Calculated properties

| Compound | Space group | System | Functional | Remark | Result | experiment |
|---|---|---|---|---|---|---|
| TaWCo₆ | P4/mmm, tetragonal | under uniaxial strain of -2.4% in the [110] direction | DFT (PBEsol) | doubtful | total magnetic moment per atom 0.00 Bohr magnetons per atom | - |
| Sn2PbSeTe2 | P3m1 | - | DFT (PBE) | without LO-TO splitting | highest Γ-point phonon frequency 135 cm⁻¹ | - |
| TiN | - | +1.5% (001) biaxial strain, out-of-plane dimension fixed | PBE+D3(BJ)-ATM | without LO-TO splitting | highest Γ-point phonon frequency 527 cm⁻¹ | - |
| α-Na₂MoO₄ | - | +0.75% (111) biaxial strain | DFT (PBE) | - | calculated band gap E_g 4.32 eV | unstrained Na2MoO4 (Fd-3m): optical gap = 4.57 eV (absorption edge from [F(R)hv]^2 plot, UV-Vis diffuse reflectance) |
| Fe6PdPt | P4/mmm | - | PET-OMat-S (machine-learned potential) | - | C44 69.39 GPa | - |
| InGe | I-4m2 | - | r2SCAN meta-GGA | - | calculated band gap E_g 0.00 eV | - |
| LiIrGa₂ | Fm3̄m, cubic | +1.5% (001) biaxial strain | r2SCAN meta-GGA | - | calculated density 10.22 g/cm³; mean NN distance 2.616 angstrom; minimum first-shell coordination distance d_min of Ga 2.616 angstrom; longest Ga bond length in the first coordination shell 2.616 angstrom; relative change in the (001) interplanar spacing -2.535 % | - |
| RuIrO4 | P21/c | -4.5% biaxial strain in the (001) plane | r2SCAN meta-GGA | - | volume per atom 9.2 Å^3/atom | - |
| BN | Fmm2, orthorhombic | under uniaxial strain of -1% in the [010] direction | DFT-LDA | without LO-TO splitting | highest Γ-point phonon frequency 1380 cm⁻¹ | unstrained BN (hexagonal, AA' stacking, P63/mmc): highest zone-centre phonon = 1367 cm⁻¹ (infrared spectroscopy) |
| S | P3₁21, trigonal | - | DFT (PBE) | doubtful | volume per atom 32.3 Å^3/atom | S (Fddd): volume = 26.15 Å³/atom (293 K, diffraction) |
| HfZr₃S₈ | P1, triclinic | - | DFT (PBE) | - | calculated density 4.731 g/cm³; mean NN distance 2.541 angstrom; unit-cell parameter a 6.170 angstrom; unit-cell edge length b 6.381 angstrom; lattice parameter c 6.413 angstrom; avg. 1NN shell distance (S site) 2.622 angstrom | - |
| Ta₂Nb₄AsP₅ | Cm, monoclinic | - | PET-MAD-S 1.6 (machine-learned potential) | - | lowest zone-center optical phonon frequency (negative if imaginary) 109.5 cm⁻¹ | - |
| CuAu-I ordered InGaAs₂ | P4̄m2, tetragonal | - | r2SCAN meta-GGA | doubtful: the gap is so narrow that the bands may be inverted | electron band mass 0.02 m_0 | - |
| Tl4Ga4SSe7 | Pm | +1% biaxial strain in the (001) plane | rev-vdW-DF2 | - | longest S bond length in the first coordination shell 2.620 angstrom; relative change in the (001) interplanar spacing -0.827 % | - |
| B₄N₃P | P6̄m2, hexagonal | - | rev-vdW-DF2 | - | lowest zone-center optical phonon frequency (negative if imaginary) -477.9 cm⁻¹ | - |
| Fe₂AsI | - | free-standing 2D crystal, +1% in-plane uniaxial strain perpendicular to the shortest lattice vector | HSE06 hybrid DFT | - | total magnetic moment per atom 1.64 Bohr magnetons per atom | - |